[GGA-PBE] BaLa4Y5 (P-3m1, no. 164), (0001)-oriented surface: surface energy σ = 0.43 J/m²
[r2SCAN meta-GGA] BiTaO4 (P-1): magnetization M = 0.00 μB per atom
[HSE06 hybrid DFT] LiTm2AsS2 (P63/mmc, no. 194) (remark: 4f moments left out): magnetization M = 0.00 μB per atom
[HSE06 hybrid DFT] Ba2BiInO6 (R-3, no. 148): magnetization M = 0.00 μB per atom
[r2SCAN meta-GGA] Si11N12 (I-43m, no. 217): ΔH_f = -1.11 eV atom⁻¹
[the study of a defect (r2SCAN+rVV10, against HSE06's band edges)] CuBeBr3 (P2221, no. 17), selenium-for-bromine substitution (Se_Br): defect formation energy (DFE) with E_F at the center of the band gap, under defect-favoring growth conditions = -0.05 eV, acceptor-related emission peak energy = 1.66 eV, classical barrier for nonradiative carrier capture = 3.92 eV
[r2SCAN meta-GGA] Si: silicon with 3 O and 1 Si added, structure 60aca4: E − E_start = -0.50 eV
[HSE06 hybrid DFT] TlOCl (C2/m): calculated bandgap = 1.79 eV
[VASP (PBE, rigid bands)] Br/Si3/CN slab with +2% strain and electron doping of 25×10¹² cm⁻²: Stark-effect gap shift ΔE_g = 19 meV
[r2SCAN meta-GGA] Fe5AlSi4 (P212121, no. 19): mean atomic volume = 11.2 Å³/atom
[HSE06 hybrid DFT] Li3RhF6 (R3, no. 146): calculated smallest direct gap = 4.70 eV
[HSE06 hybrid DFT] zinc thioindate (P21/m, no. 11): calculated bandgap = 2.48 eV; vs experiment: ZnIn2S4 (phase not stated): band gap 2.6 eV (single crystal, photoelectric measurements)
[our DFT code (PBE-D4)] Zn(pyrazine)2SiF6 at −0.25% strain: largest free sphere diameter D_f = 3.49 Å, −ΔE_ads(CO2) = 48.1 kJ mol⁻¹, −ΔE_ads(C2H2) = 52.2 kJ mol⁻¹, E_b(Xe) = 35.2 kJ mol⁻¹
[r2SCAN+rVV10] ordered GaZr0.5Ti0.5Se (P4mm, no. 99): calculated bandgap = 0.00 eV
[r2SCAN meta-GGA] Ni2MnAl (Fm-3m, no. 225): site magnetic moment (max.) = 3.63 μB, saturation magnetic polarisation J_s = 1.16 T, magnitude of the spin polarization at the Fermi level = 56 %, E(lowest non-FM order) − E(FM) = 48 meV per magnetic atom
[r2SCAN meta-GGA] Ag11Sb (Cmcm, no. 63): mean atomic volume = 18.0 Å³/atom
[r2SCAN+D4] rhombohedral yttrium oxide chloride, (0001)-oriented surface: surface energy σ = 0.08 J/m²
[r2SCAN meta-GGA] scandium oxide fluoride (Pbca, no. 61): high-frequency dielectric constant ε_∞ (r2SCAN) = 3.51
[our DFT code (PBEsol)] Al2O3: α-Al2O3 with 1 C, 1 N and 1 O added, and 2 Al removed, in charge state −1, structure b2dd98: E − E_start = -0.94 eV
[r2SCAN meta-GGA] LaVO4 (P21/c): ρ = 5.04 g cm⁻³, decomposition energy ΔE_d (compound minus competing phases) = 10 meV per atom, cohesive energy of the solid = 6.60 eV atom⁻¹
[r2SCAN meta-GGA] ReAl2 (I4/mmm): mean atomic volume = 14.3 Å³/atom
[PBEsol barriers and modes in the five-frequency model] Hf in the Rh matrix at 780 °C: log10 impurity diffusivity [cm^2/s] = -20.01
[GGA-PBE] Sr2Ce4Rh11 (P-3m1), (0001) surface: surface energy σ = 0.33 J/m²
[r2SCAN+rVV10] PoOCl2 (P21/m): calculated bandgap = 3.39 eV
[r2SCAN meta-GGA] 3R-AgScO2: ΔH_f = -2.51 eV atom⁻¹
[r2SCAN meta-GGA] fcc gold, (111)-oriented surface: work function φ = 5.21 eV; vs experiment: work function 5.3 eV (single crystal, (111) face)
[r2SCAN+rVV10] Cs4S7 (P1, no. 1): ΔH_f = -0.92 eV atom⁻¹
[PBEsol ΔSCF] Ca2(PF6)2ClF (P-1, no. 2): Ce³⁺ Stokes shift = 0.16 eV
[r2SCAN meta-GGA] rammelsbergite (nickel diarsenide) (Pnnm, no. 58): ΔH_f = -0.28 eV atom⁻¹
[r2SCAN meta-GGA] CsCdP3O9 (Pnma, no. 62): mean atomic volume = 16.4 Å³/atom; vs experiment: volume 16.21 Å³/atom (diffraction)
[HSE06+D3] chromium dichloride (C2/m, no. 12): site magnetic moment (max.) = 3.43 μB, saturation magnetic polarisation J_s = 0.00 T, E(lowest non-FM order) − E(FM) = -22 meV per magnetic atom; vs experiment: CrCl2 (Pnnm): ordered moment 3.68 μB (for Cr, 4.2 K)
[r2SCAN meta-GGA] ErBiO3 (Pnma, no. 62): ρ = 9.20 g cm⁻³, decomposition energy ΔE_d (compound minus competing phases) = 94 meV per atom